DFT results

Compound & Symmetry & System & observed & Theory & Remark & Result \\
\hline
Sc2BiSe (scandium bismuth selenide) & R-3m, no. 166 & Ti on the Sc site (TiSc), 1 out of 14 & - & DFT (PBEsol) & - & density of states within about 0.4 eV of the Fermi level 0.512 states/eV per atom \\
Sr2RhZn intermetallic & R3m, no. 160 & neutral Sr vacancy defect (VSr) (site 2 of 2), 28-site supercell & - & MS-B86bl & - & density of states within about 0.4 eV of the Fermi level 0.581 states/eV per atom \\
ScMn6Ge6 & P6/mmm & Sb substituting for Ge (site 3 of 3), 1 in 18 & - & DFT (PBEsol) & - & density of states within about 0.4 eV of the Fermi level 0.572 states/eV per atom; spin polarisation near the Fermi level 7.54 %; net spin moment of the cell 33.23 μB; largest spin moment on one atom 1.995 μB \\
westerveldite (iron monoarsenide) & - & - & volume 13.81 Å³/atom (diffraction) & MACE-MPA-0 (machine-learned potential) & not the ground state & volume 13.2 Å³ per atom \\
Rb2PdI6 (rubidium hexaiodopalladate(IV)) & I4/m, no. 87 & - & - & DFT (PBEsol) & doubtful: it relaxed to a cell whose proportions differ from the given one's by over 8%; without LO-TO splitting & highest zone-center phonon frequency 204 cm⁻¹ \\
Au3Ag6In2 intermetallic & C2/m, no. 12 & (100) slab, 8.7 Å thick film & - & DFT (PBEsol) & - & work function 4.35 eV \\
Rb2PdF5 (rubidium palladium fluoride) & P4/mmm, no. 123 & Br on the F site (BrF) (6-fold site), 1 out of 20 & - & DFT (PBEsol) & - & substitution energy 2.10 eV \\
YAu2 intermetallic & I4/mmm, no. 139 & (001) slab, 8.9 Å thick film & - & HSEsol & - & work function 4.77 eV \\
Zn3STe2 & P63mc, no. 186 & neutral interstitial H atom (H_i), 36-site supercell & - & DFT (PBEsol) & doubtful: the moment doesn't fit the electron count, so bands are partly filled on this k-mesh & net spin moment of the cell 0.875 μB; largest spin moment on one atom 0.086 μB \\
Bi3InSb2Te9 & Cm & sheet, 1 layer & - & HSE06+D3(BJ) & doubtful & electron affinity 4.44 eV \\
CdPb3SeTe3 & Cm, no. 8 & - & - & r2SCAN meta-GGA & - & hole mass (harmonic mean over directions) 0.271 m_e \\
CdCN2 (cadmium carbodiimide) & R-3m, no. 166 & (11-20) slab, 5.3 Å thick film & - & HSE06 hybrid DFT & - & surface energy 0.47 J/m² \\
TiNb3C3 (titanium niobium carbide) & R3m, no. 160 & (11-20) slab, 7.7 Å thick film & - & HSEsol & doubtful: it includes the strain energy of another functional's geometry & surface energy 3.53 J/m² \\
Ti3NbMn4 intermetallic & Pmmm, no. 47 & Ta on the Ti site (TaTi) (14-fold site), 1 out of 12 & - & optB88-vdW & - & density of states within about 0.4 eV of the Fermi level 0.967 states/eV per atom \\
ScTe (scandium monotelluride) & P63/mmc, no. 194 & Cu on the Sc site (CuSc), 1 out of 16 & - & r2SCAN meta-GGA & - & density of states within about 0.4 eV of the Fermi level 0.602 states/eV per atom \\
Sr2CaIn2As4 & C2/m & (010) surface, 8.5 Å film & - & mTASK & - & electron affinity 3.10 eV \\